Calculated properties

ZrHf2S2Se4 [P3m1]
functional: rVV10
cell volume per atom: 24.8 Å^3/atom

BiMoN3 [Cmcm]
functional: HISS
cell volume per atom: 14.4 Å^3/atom

CaAgSI [R-3m]
functional: r2SCAN+D3(BJ)
cell volume per atom: 27.1 Å^3/atom

HP-Bi2O3, +0.8% biaxial strain in the (10-10) plane
functional: HSE06 hybrid DFT
cell volume per atom: 16.5 Å^3/atom
measured: unstrained Bi2O3 (P-421c): volume 16.91 Å³/atom (diffraction)

Mg4SSe2Te [R3m]
functional: GGA-PBEsol
cell volume per atom: 26.9 Å^3/atom

AgSbSe2 [Pnma]
functional: MACE-MPA-0+D3(BJ) (machine-learned potential)
cell volume per atom: 26.2 Å^3/atom

BaMg3La2 [P4/mmm]
functional: r2SCAN+SOC
cell volume per atom: 34.6 Å^3/atom

Pd10MgZn [C2/m]
functional: GGA-PBEsol
cell volume per atom: 14.5 Å^3/atom